* orthorhombic dibismuth triselenide: PET-OMAD-S (machine-learned potential) cell volume per atom 27.5 A^3/atom [measured: volume 28.11 Å³/atom (diffraction)]
* Sc7Hf2 (P-31m): DFT-PBEsol average DOS within approximately ±0.4 eV of the Fermi level 1.537 states/eV per atom
* Nb3Mo13 (Pm-3m): DFT-r2SCAN polycrystalline longitudinal sound velocity 6.466 km/s, polycrystalline shear wave velocity 3.470 km/s, θD^el 457.9 K
* KTlCdSnTe4(0 1 0) surface (I222), 8.4 Å thin film: r²SCAN+SOC γ_surf 0.17 J m-2
* Pt2AgTe3 (P-3m1), (0001) surface, 5.2 Å film: r²SCAN+SOC (remark: doubtful: it includes the strain energy of another functional's geometry) γ_surf 0.19 J m-2
* RbNaTlBi(11-20) surface (R3m), 7.9 Å thin film: DFT-HSE06 γ_surf 0.22 J m-2
* In2Al3PAs4 (Cm): MACE-MPA-0 (machine-learned potential) G_VRH 29.71 GPa, Hill-averaged Young's modulus 78.18 GPa, VRH Poisson's ratio 0.316, empirical Vickers hardness estimate 4.486 GPa, polycrystalline longitudinal sound velocity 5.092 km/s, polycrystalline shear wave velocity 2.642 km/s
* Sr6Rh2Ag(11-20) surface (P-31m), 11.0 Å thin film: DFT-PBEsol electron work function 2.44 eV